Simulation summary

Cr2Ag3P2S10 (space group Cm) by r2SCAN+rVV10 (remark: the magnetic order is undecided) → largest atomic moment 2.61 μB, magnetisation 0.00 T, lead of parallel spins over the best other order 0.0 meV per magnetic atom
MnFeP2O7 (space group P1) by r2SCAN+U → largest atomic moment 4.22 μB, magnetisation 0.00 T, lead of parallel spins over the best other order -2 meV per magnetic atom
VZnS2 (space group R-3m) by DFT-r2SCAN → largest atomic moment 2.35 μB, magnetisation 0.00 T, lead of parallel spins over the best other order -132.9 meV per magnetic atom
NiHfN2 (space group P4/mmm) by DFT-r2SCAN → largest atomic moment 1.34 μB, magnetisation 0.00 T, size of the spin polarisation at Fermi level 0.0 %, lead of parallel spins over the best other order -276 meV per magnetic atom
CrKF3 (space group P3121) by r2SCAN+U → largest atomic moment 3.11 μB, magnetisation 0.64 T, lead of parallel spins over the best other order 12 meV per magnetic atom [experimental value: CrKF3 (C2/m): ordered moment 3.34 μB (for Cr, at 10 K, by neutron diffraction, on a polycrystal)]
MnSiN2 (space group P41212) by DFT-r2SCAN → largest atomic moment 3.87 μB, magnetisation 0.00 T, lead of parallel spins over the best other order -231 meV per magnetic atom
Al5Fe11O24 (space group P1) by DFT-r2SCAN → largest atomic moment 3.81 μB, magnetisation 0.00 T, lead of parallel spins over the best other order -221 meV per magnetic atom
Mn(SeO3)2 (space group P21/c) by DFT-r2SCAN → largest atomic moment 2.48 μB, magnetisation 0.00 T, lead of parallel spins over the best other order -1 meV per magnetic atom
VTaI6 (space group P-31m) by r2SCAN+rVV10 (remark: the magnetic order is undecided) → largest atomic moment 2.44 μB, magnetisation 0.00 T, lead of parallel spins over the best other order -1 meV per magnetic atom
SnGaNi4Mn2 (space group R-3m) by DFT-r2SCAN → largest atomic moment 3.70 μB, magnetisation 1.02 T, size of the spin polarisation at Fermi level 26 %, lead of parallel spins over the best other order 8 meV per magnetic atom
GaFe4N5 (space group I-4) by DFT-r2SCAN → largest atomic moment 3.23 μB, magnetisation 0.00 T, lead of parallel spins over the best other order -532.8 meV per magnetic atom
TcFeO3 (space group Pnma) by r2SCAN+U → largest atomic moment 3.39 μB, magnetisation 0.00 T, lead of parallel spins over the best other order -129 meV per magnetic atom
Co5Li3O10 (space group C2/c) by r2SCAN+U → largest atomic moment 1.03 μB, magnetisation 0.00 T, lead of parallel spins over the best other order -14 meV per magnetic atom
MnNaK2F6 (space group I4/mmm) by DFT-r2SCAN (remark: the magnetic order is undecided) → largest atomic moment 3.24 μB, magnetisation 0.33 T, lead of parallel spins over the best other order 0.0 meV per magnetic atom
Mn3BiSb2 (space group R-3m) by DFT-r2SCAN → largest atomic moment 4.13 μB, magnetisation 1.01 T, size of the spin polarisation at Fermi level 29 %, lead of parallel spins over the best other order 78 meV per magnetic atom
Gd2LiN2 (space group P4/nmm) by DFT-r2SCAN → largest atomic moment 6.93 μB, magnetisation 0.00 T, size of the spin polarisation at Fermi level 0.0 %, lead of parallel spins over the best other order -19 meV per magnetic atom
U9B2N9 (space group P3m1) by DFT-r2SCAN (remark: the magnetic order is undecided) → largest atomic moment 1.59 μB, magnetisation 0.61 T, size of the spin polarisation at Fermi level 59 %, lead of parallel spins over the best other order 0.0 meV per magnetic atom
Co2Li2O5 (space group P-1) by r2SCAN+U → largest atomic moment 0.97 μB, magnetisation 0.00 T, lead of parallel spins over the best other order -12 meV per magnetic atom
Cr3Co2O12 (space group C222) by r2SCAN+U → largest atomic moment 2.94 μB, magnetisation 0.00 T, lead of parallel spins over the best other order -16 meV per magnetic atom
LaRuIrO6 (space group P312) by DFT-r2SCAN → largest atomic moment 1.30 μB, magnetisation 0.00 T
Mn2O3F (space group Amm2) by r2SCAN+U → largest atomic moment 3.23 μB, magnetisation 0.00 T, lead of parallel spins over the best other order -30 meV per magnetic atom
Fe2Ni3LiO8 (space group Cm) by DFT-r2SCAN → largest atomic moment 3.56 μB, magnetisation 0.00 T, lead of parallel spins over the best other order -108.1 meV per magnetic atom
PtMnSr2O6 (space group I4/m) by DFT-PBE → largest atomic moment 2.48 μB, magnetisation 0.00 T, size of the spin polarisation at Fermi level 0.0 %, lead of parallel spins over the best other order -2 meV per magnetic atom
CrNa2Te2 (space group C2/m) by r2SCAN+rVV10 → largest atomic moment 3.54 μB, magnetisation 0.00 T, lead of parallel spins over the best other order -31 meV per magnetic atom
NbMo2Co2B5 (space group Cmcm) by DFT-r2SCAN → largest atomic moment 0.56 μB, magnetisation 0.00 T, size of the spin polarisation at Fermi level 0.0 %, lead of parallel spins over the best other order -1 meV per magnetic atom
FeNaCl4 (space group Cmc21) by r2SCAN+U+rVV10 → largest atomic moment 3.96 μB, magnetisation 0.00 T, lead of parallel spins over the best other order -123.7 meV per magnetic atom
TiVMo2O6 (space group R3) by r2SCAN+U+rVV10 → largest atomic moment 2.04 μB, lead of parallel spins over the best other order -231 meV per magnetic atom
RhTaB (space group Cmcm) by DFT-r2SCAN (remark: the magnetic order is undecided) → largest atomic moment 0.09 μB, magnetisation 0.03 T, size of the spin polarisation at Fermi level 14 %, lead of parallel spins over the best other order 0.1 meV per magnetic atom
FeRa2O4 (space group C2/m) by DFT-r2SCAN → largest atomic moment 2.84 μB, magnetisation 0.00 T, lead of parallel spins over the best other order -13 meV per magnetic atom
CoTaTe2 (space group P21/c) by r2SCAN+rVV10 → largest atomic moment 1.05 μB, magnetisation 0.00 T, size of the spin polarisation at Fermi level 0.0 %, lead of parallel spins over the best other order -21 meV per magnetic atom
CrRb2Cl4 (space group Cmce) by r2SCAN+U+rVV10 (remark: the magnetic order is undecided) → largest atomic moment 3.46 μB, magnetisation 0.23 T, lead of parallel spins over the best other order 0.0 meV per magnetic atom [experimental value: CrRb2Cl4 (K2NiF4 type, I4/mmm): ordered moment 3.8 μB (for Cr, 4.3 K, neutron scattering); CrRb2Cl4 (phase not stated): saturation magnetisation 0.227 T]
Fe2NiLiF8 (space group P-1) by r2SCAN+U → largest atomic moment 4.08 μB, magnetisation 0.60 T, lead of parallel spins over the best other order -27 meV per magnetic atom